[LDA] hexagonal boron nitride: V/N = 8.5 Å3/atom [measured: volume 9.04 Å³/atom (diffraction)]
[PET-OMat-S (machine-learned potential)] In2Ni3Pd (P-6m2): bulk elastic modulus = 117 GPa
[r2SCAN] Al4Ba (I4/mmm), +4.5% biaxial strain in the (001) plane: cell length a = 4.773 Å, cell parameter along the c axis = 10.97 Å, mass density = 3.261 g cm⁻³, mean NN distance = 2.906 Å, shortest Ba–neighbor distance in the first coordination shell = 3.631 Å, distance from barium to the furthest atom in its first coordination sphere = 3.635 Å [measured: unstrained Al4Ba (I4/mmm): density 3.54 g/cm³ (X-ray density); unstrained Al4Ba (body-centred tetragonal Al4Ba type, I4/mmm): a = 4.566, c = 11.278 Å]
[PBE] rock salt chromium nitride (Fm-3m) (remark: not the ground state; doubtful): polycrystalline longitudinal sound velocity = 7.720 km s⁻¹, polycrystalline transverse sound velocity = 4.288 km s⁻¹, Θ_D (elastic) = 683.9 K
[HSE06@PBE] AlB5N6 (Amm2): calculated E_g = 4.66 eV
[PBE] CaCu5-type Co5Gd, -3% uniaxial strain along [0001]: mean strain normal to the load axis = 1.275 %
[r2SCANh] Be4MgSSe4 (Imm2): calculated E_g = 3.46 eV
[r2SCAN] TiZrHfO6 (P3m1): V/N = 10.3 Å3/atom
[PBE] ordered Ga0.6Al0.4N (I-4m2): cell length a = 3.178 Å, cell parameter along the c axis = 22.40 Å, mass density = 4.892 g cm⁻³, mean NN distance = 1.937 Å, shortest N–neighbor distance in the first coordination shell = 1.910 Å, distance from nitrogen to the furthest atom in its first coordination sphere = 1.969 Å
[MACE-MPA-0 (machine-learned potential)] ordered Zr0.5Ti0.5O2 (P2_1/m): V/N = 11.4 Å3/atom
[PBEsol] Li3Ni3TeO8 (R-3m), -1.6% biaxial strain in the (0001) plane: magnetic moment per atom = 0.33 Bohr magnetons per atom
[HSE06@PBE] TlI-type silver chloride: calculated E_g = 1.79 eV [measured: AgCl (Fm-3m): band gap 3.0 eV]
[r2SCAN] ordered InP0.25As0.375Sb0.375 (P3m1) (remark: doubtful: it includes the strain energy of another functional's geometry): heat of formation = -0.29 eV/atom
[PBEsol] NbScBa2O6 (P4/mmm): cell length a = 4.093 Å, cell parameter along the c axis = 8.258 Å, mass density = 6.103 g cm⁻³, mean NN distance = 2.164 Å, shortest Ba–neighbor distance in the first coordination shell = 2.795 Å, distance from barium to the furthest atom in its first coordination sphere = 3.024 Å
[PBEsol] TiNb (Cmmm), +3% biaxial strain in the (010) plane: V/N = 17.4 Å3/atom
[PBEsol] anti-NiAs-type niobium nitride: V/N = 10.4 Å3/atom [measured: volume 10.55 Å³/atom (diffraction)]
[revPBE] Cu2Ni2Al (R-3m): heat of formation = -0.13 eV/atom
[SevenNet-0 (machine-learned potential)] In6ZnGeN8 (P3m1): elastic tensor component C44 = 46.09 GPa
[PBEsol] ReWSe4 (P-6m2), at 3 GPa: DOS near E_F (about ±0.2 eV) = 0.501 states/eV per atom
[BLYP] ordered Sn0.2Si0.8 (R-3m), +2.4% biaxial strain in the (10-10) plane: calculated E_g = 0.00 eV
[HSE06@PBE] BaH2 (P-62m): calculated E_g^dir = 4.400 eV
[PET-OMat-S (machine-learned potential)] Ti3TaSi4 (Pmmm): Voigt–Reuss–Hill shear modulus = 52.60 GPa, Young's modulus (Voigt–Reuss–Hill average) = 140.3 GPa
[LDA] AlNiCuAg (F-43m): calculated E_g = 0.00 eV
[PET-MAD-S 1.6 (machine-learned potential)] Si2GeP4 (P2_1/m): V/N = 22.2 Å3/atom